Computed values

Calculations on bcc lithium (ε_biax = -1.5% in the (111) plane) with DFT-LDA yield a density of states within about 0.2 eV of the Fermi level of 0.490 states/eV per atom, a mean Fermi velocity of 8.161 10⁵ m/s, a Drude plasma energy (mean over directions) of 6.712 eV, a Drude plasma energy (in the basal plane) of 6.743 eV, a Drude plasma energy (along c) of 6.651 eV and a resistivity times mean free path, ρλ (mean over directions) of 9.271 10⁻¹⁶ Ω m². Measurements on unstrained Li (Im-3m) find a plasma energy of 6.4 eV (by fitting optical data) and a plasma energy of 6.4 eV (Drude fit to optical data).
Calculations on AlB2-type tantalum diboride (P6/mmm, No. 191) with MACE-MPA-0 (machine-learned potential) yield a lowest optical phonon at the zone centre (negative if imaginary) of 386.8 cm⁻¹.
Calculations on frankdicksonite (barium fluoride) (uniaxial strain ε = +3% along [110]) with GGA-PBE (remark: doubtful) yield a hole mass (harmonic mean over directions) of 4.359 m_e.
Calculations on YScInN3 (yttrium scandium indium nitride) (P3m1, No. 156) with DFT-LDA (remark: doubtful: it includes the strain energy of another functional's geometry) yield a formation energy of -1.49 eV per atom.
Calculations on pyrite-type iron ditelluride (Pa-3, No. 205) with TPSS (remark: doubtful: it includes the strain energy of another functional's geometry) yield a formation energy of -0.13 eV per atom. Experimentally, FeTe2 (ε, Pnnm) has a formation enthalpy of -17.3 kcal/mol, or -0.25 eV/atom (298 K).
With revTPSS, we obtain for In2AlAs3 (indium aluminum arsenide) (Imm2, No. 44) (in the In2AlP3 lattice) (remark: doubtful) a mean electron effective mass of 0.08 electron masses.
Calculations on Ta2RhCu intermetallic (I4/mmm, No. 139) with GGA-PBEsol yield a resistivity times mean free path, ρλ (mean over directions) of 7.280 10⁻¹⁶ Ω m², a resistivity times mean free path, ρλ (in the basal plane) of 7.072 10⁻¹⁶ Ω m², a resistivity times mean free path, ρλ (along c) of 7.736 10⁻¹⁶ Ω m² and a Poisson's ratio (Hill average) of 0.384.
Calculations on hexagonal cadmium sulfide (at p = 2 GPa) with GGA-PBEsol yield a volume of 24.1 Å³ per atom. Experimentally, CdS (P63mc) at ambient pressure has a volume of 25.12 Å³/atom (diffraction).
With PBE+D3, we obtain for K4ZnAsP (R3m) a shear modulus (Hill average) of 7.65 GPa, a Young's modulus (Hill average) of 20.06 GPa, a highest zone-centre vibration of the computed cell of 382.6 cm⁻¹, an energy of mixing from K4ZnP2 and K4ZnAs2 in the R-3m structure of 0.841 meV/atom, a Poisson's ratio (Hill average) of 0.311 and a longitudinal speed of sound in a polycrystal of 3.548 km/s.
With GGA-PBEsol, we obtain for Ru3OsAl8 intermetallic (Immm, No. 71) a density of states within about 0.4 eV of the Fermi level of 0.146 states/eV per atom, a shear modulus (Hill average) of 134.7 GPa, a Young's modulus (Hill average) of 325.2 GPa, a highest zone-centre vibration of the computed cell of 453.8 cm⁻¹, an energy of mixing from OsAl2 and RuAl2 in the I4/mmm structure of -0.410 meV/atom and a Poisson's ratio (Hill average) of 0.207.
With r²SCAN, we obtain for zinc-blende silicon carbide (-2.4% [110] uniaxial strain, lateral dimensions fixed) a calculated band gap of 1.53 eV. As measured, unstrained SiC (cubic, F-43m) has a band gap of 2.39 eV (300 K).
Calculations on MgTiSe3 (magnesium titanium selenide) (R-3, No. 148) with GGA-PBE yield a mean electron effective mass of 1.04 electron masses.
Calculations on TiAgCuRu intermetallic (P4mm, No. 99) with GGA-PBEsol yield an elastic Debye temperature of 357.5 K.
Calculations on Cu2AgSn intermetallic (P-6m2, No. 187) with r²SCAN yield a density of 8.282 g/cm³, a mean distance to the nearest neighbour of 2.540 Å, a lattice constant a of 4.112 Å, a lattice constant c of 4.842 Å and a mean distance from the Cu site to its 8 nearest neighbours of 2.604 Å.
With r²SCAN, we obtain for HfZr2N3 (hafnium zirconium nitride) (I4/mmm, No. 139) (remark: without LO-TO splitting) a highest zone-center phonon frequency of 509 cm⁻¹.
With DFT-LDA, we obtain for L12 ScAl3 (Pm-3m) a lowest optical phonon at the zone centre (negative if imaginary) of 242.9 cm⁻¹.